DFT results

We ran HSE06@PBE on trigonal Al₅InP₆ [P31m, no. 157] and found that its theoretical electronic band gap is 2.62 eV.
We ran DFT (PBEsol) on tetragonal Ba₂O₉SrTi₃ [P4mm, no. 99] (+2.4% biaxial strain in the (001) plane, other dimensions held) and found that its theoretical electronic band gap is 1.74 eV.
When tetragonal Si₅Ta₃ [P4/mmm, no. 123] is calculated with PW91, the theoretical electronic band gap is 0.00 eV.
We ran optB88-vdW on trigonal lanthanum lutetium oxide [P-3m1, no. 164] and found that its theoretical electronic band gap is 3.08 eV. Experiment gives LaLuO3 (perovskite, Pnma) an optical gap of 5.6 eV.
We ran DFT (PBE) on monoclinic Ni₃PtSi₄ [Pm, no. 6] (-1.6% biaxial strain in the (001) plane) and found that its theoretical electronic band gap is 0.00 eV.
When monoclinic CdSSeZn [Cm, no. 8] (+3% biaxial strain in the (010) plane) is calculated with HSE06@PBE, the theoretical electronic band gap is 1.54 eV. As measured, Cd0.5Zn0.5S0.5Se0.5 (wurtzite, P63mc) has a band gap of 2.43 eV (film, 300 K, optical transmission).
We ran HSE06@PBE on hexagonal C₂InNb [P6₃mc, no. 186] (-1.2% biaxial strain in the (11-20) plane) and found that its theoretical electronic band gap is 1.11 eV.
We ran DFT-LDA on tetragonal HfO₈Ti₂Zr [I-4, no. 82] (-2.4% biaxial strain in the (001) plane) and found that its theoretical electronic band gap is 3.14 eV.
We ran PBE+D3(BJ) on trigonal S₃SeW₂ [P3m1, no. 156] and found that its theoretical electronic band gap is 0.81 eV.
We ran DFT-LDA on ScGe2InTe5 [P3m1] (at 4 GPa) and found that its theoretical electronic band gap is 0.00 eV.
When trigonal BeCdFN [P3m1, no. 156] (at 5 GPa) is calculated with PW91, the theoretical electronic band gap is 0.00 eV.
When corundum-type indium oxide [R-3c, no. 167] (+3% shear strain between [1-100] and [0001]) is calculated with DFT-LDA, the theoretical electronic band gap is 1.07 eV. Experiment gives unstrained In2O3 (corundum type, R-3c) a band gap of 3.0 eV (approximate).